DFT results

Crystal; Symmetry; Case; Theory; Remark; Result; experiment
monoclinic silicon(IV) selenide; P2₁/c, No. 14; iridium-for-silicon substitution (IrSi) (site 2 of 2), 1 in 8; BEEF-vdW; doubtful; substitution energy E_sub 2.34 eV; -
orthorhombic lanthanum nickel germanide La₃Ni₂Ge₂ (100); Immm, No. 71; 4.3 Å film; r²SCAN; -; "mean nearest-neighbor separation 2.588 Å; height difference between the highest and lowest nuclei in the film 2.383 Å; separation of the closest pair of atoms 2.285 Å"; -
orthorhombic indium gallium aluminum nitride InGaAl₃N₅; Imm2, No. 44; neutral aluminum vacancy defect (VAl) (site 2 of 3), 50-atom cell; PBEsol; -; calculated energy separation between the highest filled and lowest empty states 0.585 eV; -
tetragonal barium iron rhodium arsenide BaFeRhAs₂; I-4m2, No. 119; -; r²SCAN; -; E_form -0.69 eV atom⁻¹; -
tetragonal Sr₂FeO₃F; I4mm, No. 107; -; PBEsol+DMFT; -; "maximum PM-phase persistent d-shell moment 4.649 Bohr magnetons; max. d-shell μ_inst 4.680 Bohr magnetons"; -
cubic cobalt indium sulfide Co₄InS₈; F-43m, No. 216; -; r²SCAN; -; DOS within ~0.4 eV of EF 0.652 states/eV per atom; -
SrScPt2In; I-4m2; W substituting for Sc, 1 in 5; TM; -; DOS within ~0.4 eV of EF 0.675 states/eV per atom; -
orthorhombic cesium uranium gold selenide CsUAuSe₃ (110); Cmcm, No. 63; 4.0 Å film; MACE-MPA-0 (machine-learned potential); -; E_surf 0.42 J m⁻²; -
SrPt2CuSi2; P-3m1; (10-10) surface, 3.6 Å film; r²SCAN; -; E_surf 1.64 J m⁻²; -
tetragonal RaMn₂Bi₂ intermetallic; I4/mmm, No. 139; neutral radium vacancy defect (VRa), 25-atom cell, from the pure elements; LDA; doubtful: it includes the strain energy of another functional's geometry; energy of formation 2.99 eV; -
hexagonal Ni₅Al intermetallic; P-62m, No. 189; (10-10) face, 3.7 Å film; LDA; -; magnetic moment 0.36 μB/atom; -
cubic ZrAu₂Al intermetallic; Fm-3m, No. 225; (110) face, 4.6 Å film; PBEsol; -; electron work function 4.39 eV; -
triclinic tungsten molybdenum nitride W₂MoN₃; P1, No. 1; neutral tungsten vacancy defect (VW) (site 3 of 3), 36-atom cell, from the pure elements; HSE06; doubtful: it includes the strain energy of another functional's geometry; energy of formation -2.30 eV; -
tetragonal yttrium palladium germanide Y₂PdGe₂ (100); P4/mbm, No. 127; 6.8 Å film; PBEsol; doubtful; DOS within ~0.2 eV of EF 0.711 states/eV per atom; -
tetragonal germanium ditelluride (110); I-42d, No. 122; 12.4 Å film; PET-OMAD-S (machine-learned potential); -; E_surf 0.33 J m⁻²; -
Ag2CdP2S6; -; neutral P-on-S antisite in a sheet, 33-atom cell, from the pure elements; r2SCAN+D4; -; energy of formation 2.07 eV; -
calcium lead tin oxide Ca₂PbSnO₆; -; (010)-oriented slab, about 12 Å thick (on the ordered crystal's own axes), with S for the outermost O; r²SCAN; -; calculated minimum direct energy gap 1.266 eV; -
zircon-type ScVO4; I41/amd; -; r²SCAN; -; calculated band-gap energy 2.99 eV; optical gap = 3.49 eV (77 K, lowest band of the luminescence excitation spectrum)
tetragonal Mg₂SnSiAs₄ (100); I-4, No. 82; 15.0 Å film; MS2; doubtful: it includes the strain energy of another functional's geometry; E_surf 0.85 J m⁻²; -
hexagonal yttrium cobalt aluminum sulfide Y₃CoAlS₇; P6₃, No. 173; -; PBEsol; -; "calculated widest gap in the density of states around EF 0.485 eV; calculated energy separation between the highest filled and lowest empty states 0.000 eV"; -
trigonal Ta₂CSeTe; P3m1, No. 156; phosphorus-for-carbon substitution (PC), 1 in 7; rev-vdW-DF2; -; substitution energy E_sub 0.45 eV; -
tetragonal lanthanum yttrium gallium nitride La₂YGaN; P4/mmm, No. 123; neutral interstitial yttrium (Yᵢ), 30-atom cell, from the pure elements; LDA; doubtful: it includes the strain energy of another functional's geometry; energy of formation 2.79 eV; -
hexagonal Nb₅Ge₃; -; neutral oxygen interstitial (Oᵢ), 32-atom cell, Ge-rich; HSE06; doubtful: it includes the strain energy of another functional's geometry; energy of formation -3.81 eV; -
GaAl4As2Sb3; I-4m2; Cd substituting for Ga, 1 in 5; r²SCAN; -; substitution energy E_sub 0.78 eV; -